Cr2GaC (space group P63/mmc) by GGA-PBE => spin magnetic moment μ<sub>S</sub> on the chromium atom 0.64 Bohr magnetons
half-Heusler DyNiSb, structure relaxed at the r²SCAN level by HSE (remark: 4f levels left out) => computed band gap 0.45 eV; vs lab value: band gap = 0.13 eV (quoted experiment)
ZnB12O14(OH)10 (space group P21/c) by SCAN => formation energy -2.09 eV atom⁻¹
LiCaAlF<sub>6</sub> (LiCAF) by MS2 => V/N 11.6 Å³ per atom; vs lab value: volume = 11.63 Å³/atom (diffraction)
LuSi (space group Cmcm) by vdW-DF2 => formation energy -0.53 eV atom⁻¹
1T-VSe<sub>2</sub> (space group P-3m1) by AM05 (remark: it relaxed far from the starting structure; from a calculation that gave no moduli) => C11 108 GPa, C12 17.2 GPa, C13 -0.2 GPa, C33 -0.6 GPa, C44 0.3 GPa, C66 45.5 GPa
orthorhombic LuFeO3 (space group Pnma), on the r2SCAN+U structure by r2SCAN0 => computed band gap 5.20 eV; vs lab value: optical gap = 2.06 eV (taking the gap as direct, at an unstated temperature, from a Tauc plot of absorbance, on a powder)
marcasite RuP<sub>2</sub> by r²SCAN => V/N 14.6 Å³ per atom; vs lab value: volume = 14.42 Å³/atom (diffraction)
Sr<sub>2</sub>ZnSn<sub>2</sub>OS<sub>6</sub> (space group P-42<sub>1</sub>m) by GGA-PBEsol => lattice constant a 9.626 Å, cell parameter along the c axis 6.277 Å; vs lab value: a = 9.664, c = 6.33 Å (tetragonal)
CsHoZnTe<sub>3</sub> (space group Cmcm) by SCAN => V/N 36.1 Å³ per atom; vs lab value: volume = 35.31 Å³/atom (153 K, diffraction)
Na2MnGe2Se6 (space group I4/mcm), on the r2SCAN+rVV10 structure by B3LYP => computed band gap 2.62 eV; vs lab value: optical gap = 1.93 eV (an indirect gap, at an unstated temperature, by UV-vis-NIR spectroscopy)
A15 Nb3Pb (space group Pm-3n) by r2SCAN+rVV10 => formation energy 0.01 eV atom⁻¹; vs lab value: formation enthalpy = -41.6 kJ/mol, or -0.1078 eV/atom (high-temperature direct synthesis calorimetry)
Sb<sub>2</sub>O<sub>5</sub> (space group C2/c) by vdW-DF2 => formation energy -1.27 eV atom⁻¹; vs lab value: formation enthalpy = -971.9 kJ/mol (298 K)
C16 Zr2Ni (space group I4/mcm) by r²SCAN => compressional wave velocity v<sub>p</sub> 4.49 km s⁻¹, shear-wave speed 1.56 km s⁻¹, Debye characteristic temperature 192 K; vs lab value: longitudinal speed of sound = 4.3 km/s (tetragonal CuAl2-type, 300 K, ultrasonic sound velocity), transverse speed of sound = 1.801 km/s (tetragonal CuAl2-type, 300 K, ultrasonic sound velocity), Debye temperature = 198 K (single crystal, from elastic constants, pulse-echo-overlap elastic constants at 4.2 K)
NaNO<sub>2</sub> (space group Imm2) by rev-vdW-DF2 => shear modulus of a randomly oriented polycrystal 12.1 GPa, E (polycrystalline average) 31.6 GPa, ν<sub>iso</sub> 0.311, C11 34.2 GPa, C12 21.8 GPa, C13 10.7 GPa
half-Heusler TiNiSn (space group F-43m) by vdW-DF-cx => C33 241 GPa, C44 69.7 GPa, C66 69.7 GPa
magnesiochromite (MgCr<sub>2</sub>O<sub>4</sub>) by PBE+U => V/N 10.7 Å³ per atom; vs lab value: volume = 10.33 Å³/atom (diffraction)
alpha-Bi<sub>2</sub>O<sub>3</sub> by GGA-PBE => V/N 17.3 Å³ per atom; vs lab value: volume = 16.47 Å³/atom (diffraction)
Cs<sub>2</sub>Ag<sub>2</sub>TiS<sub>4</sub> (space group P4<sub>2</sub>/mcm), structure from r2SCAN with the rVV10 vdW correction by PBE0 => computed minimum direct energy gap 3.59 eV
rocksalt FeO by r²SCAN => net magnetic moment μ 2.00 Bohr magnetons per atom
LuNiC2 (space group Amm2) by rVV10 => compressional wave velocity v<sub>p</sub> 5.63 km s⁻¹, shear-wave speed 3.23 km s⁻¹, Debye characteristic temperature 465 K; vs lab value: LuNiC2 (monoclinic CDW superstructure, Cm): Debye temperature = 500 K (single crystal, calorimetric, low temperature specific heat)
Sr3Ga3TaSi2O14 (space group P321) by r2SCAN+D4 => static ε<sub>r</sub> 13.7; vs lab value: static permittivity = 13.1 (Ca3Ga2Ge4O14 type, single crystal, in the basal plane)
ZnMn2O4 (space group I41/amd) by B3LYP => spin magnetic moment μ<sub>S</sub> on the manganese atom 3.28 Bohr magnetons
Cu2CdSiS4 (space group Pmn21) by rVV10 => V/N 19.8 Å³ per atom; vs lab value: volume = 19.24 Å³/atom (diffraction)
CaTe<sub>2</sub>O<sub>5</sub> (space group P2<sub>1</sub>/c) by revPBE => formation energy -1.51 eV atom⁻¹
tetragonal CsPb2Br5 (space group I4/mcm) by LDA => formation energy -1.16 eV atom⁻¹
wulfenite (PbMoO<sub>4</sub>) (space group I4<sub>1</sub>/a) by GGA-PBE => ε<sub>∞</sub> 5.07
chalcopyrite-type ZnSnP<sub>2</sub> by GGA-PBE => lattice constant a 5.702 Å, cell parameter along the c axis 11.433 Å; vs lab value: a = 5.658, c = 11.29 Å (powder XRD)
BGO (Bi<sub>4</sub>Ge<sub>3</sub>O<sub>12</sub>), structure relaxed at the r²SCAN level by HISS => computed band gap 5.61 eV; vs lab value: band gap = 4.1 eV (eulytite, 298 K, approximate)
chalcopyrite ZnSiAs<sub>2</sub> (space group I-42d) by PBE0 => static ε<sub>r</sub> 11.6
red bronze KMo<sub>3</sub>O<sub>9</sub> (space group C2/m) by optB86b-vdW => formation energy -2.15 eV atom⁻¹
sodium β-alumina (NaAl<sub>11</sub>O<sub>17</sub>) by optB88-vdW => shear modulus of a randomly oriented polycrystal 69.3 GPa, E (polycrystalline average) 181 GPa, ν<sub>iso</sub> 0.306, C11 324 GPa, C12 126 GPa, C13 65.2 GPa; vs lab value: Young's modulus = 210 GPa (beta alumina, ceramic, nominal composition), Poisson's ratio = 0.25 (beta alumina, ceramic, nominal composition), C11 = 351 GPa (beta alumina, single crystal, optical interferometry), C12 = 143 GPa (beta alumina, single crystal, inelastic neutron scattering)